Computed values

GW (G0W0@PBE) run on BeZnS2 (P3m1, No. 156), +1.5% biaxial strain in the (0001) plane finished: computed smallest valence-to-conduction band gap at the same k-point = 4.621 eV
GGA-PBE run on gallium monophosphide, at 0.5 GPa finished: computed smallest valence-to-conduction band gap at the same k-point = 1.943 eV; vs measured: GaP (F-43m) at ambient pressure: smallest direct gap 2.76 eV (300 K)
DFT-LDA run on Rb2PdC2 (P-3m1, No. 164) finished: computed smallest valence-to-conduction band gap at the same k-point = 1.532 eV; vs measured: smallest direct gap 2.77 eV (powder, diffuse reflectance)
HSE06 hybrid DFT run on half-Heusler LuNiBi (F-43m) finished: computed smallest valence-to-conduction band gap at the same k-point = 0.953 eV
PBE0 run on AlBPSb (P3m1, No. 156), at 3 GPa finished: computed smallest valence-to-conduction band gap at the same k-point = 2.802 eV
HSE06@PBE run on RbYS2 (R-3m, No. 166), +0.8% biaxial strain in the (0001) plane finished: computed smallest valence-to-conduction band gap at the same k-point = 4.053 eV
RPBE run on barium hydride nitride (R-3m, No. 166), +1% biaxial strain in the (0001) plane, other dimensions held finished: computed smallest valence-to-conduction band gap at the same k-point = 1.635 eV
r2SCAN meta-GGA run on B2AsSb (R3m, No. 160), +4.5% biaxial strain in the (11-20) plane finished: computed smallest valence-to-conduction band gap at the same k-point = 0.949 eV
GGA-PBEsol run on potassium tantalum oxide (Pm-3m, No. 221), -3.6% biaxial strain in the (001) plane finished: computed smallest valence-to-conduction band gap at the same k-point = 2.691 eV; vs measured: unstrained KTaO3 (Pm-3m): smallest direct gap 4.35 eV (single crystal, spectroscopic ellipsometry)
GGA-PBEsol run on baria (P6_3/mmc, No. 194) finished: computed smallest valence-to-conduction band gap at the same k-point = 2.160 eV; vs measured: BaO (NaCl type, Fm-3m): smallest direct gap 3.98 eV (single crystal, 2 K, direct gap at X point)
GW (G0W0@PBEsol) run on zinc-blende magnesium monosulfide finished: computed smallest valence-to-conduction band gap at the same k-point = 5.070 eV
PBEsol0 run on ordered AlP0.5Sb0.5 (P-4m2, No. 115) finished: computed smallest valence-to-conduction band gap at the same k-point = 1.896 eV